First-principles data

LuNbO<sub>4</sub> in Cmmm, no. 65 / MACE-MPA-0 (machine-learned potential) / volume: 13.1 Å³/atom
GeSi<sub>4</sub>C in P3m1, no. 156 / DFT (PBEsol) / volume: 17.0 Å³/atom
Ti<sub>3</sub>V<sub>2</sub>Ge<sub>3</sub> in P6<sub>3</sub>/mcm, no. 193, -1.6% uniaxial strain along [0001] / r2SCAN meta-GGA / volume: 14.8 Å³/atom
ε-Ag3Sn in Pmmn / PET-OMat-S (machine-learned potential) / volume: 19.5 Å³/atom; vs experiment: volume 18.49 Å³/atom (diffraction)
Al<sub>3</sub>As<sub>2</sub>PO<sub>12</sub> in C2, no. 5, -0.8% uniaxial strain along [001] / DFT (PBE) / volume: 14.2 Å³/atom
Ti2Mo5CrN8 in P3m1 / DFT (PBE) / volume: 9.8 Å³/atom
ordered Mg<sub>0.75</sub>Cd<sub>0.125</sub>Zn<sub>0.125</sub>O in Cmmm, no. 65 / DFT-LDA / volume: 9.6 Å³/atom
PbPt<sub>3</sub>S<sub>4</sub>Se<sub>4</sub> in P2/m, no. 10 / rVV10 / volume: 21.8 Å³/atom
cubic perovskite LaScO3 in Pm-3m / PET-OMat-S (machine-learned potential) / volume: 13.5 Å³/atom; vs experiment: LaScO3 (Pnma): volume 13.31 Å³/atom (diffraction)
La<sub>4</sub>YLuO<sub>9</sub> in Cm, no. 8, -0.5% biaxial strain in the (100) plane / MACE-MPA-0 (machine-learned potential) / volume: 15.6 Å³/atom
WMoS<sub>3</sub>O in Amm2, no. 38 / CHGNet 0.3.0 (machine-learned potential) / volume: 17.7 Å³/atom
TiTaSi<sub>4</sub> in F222, no. 22, +1% biaxial strain in the (010) plane / r2SCAN meta-GGA / volume: 14.5 Å³/atom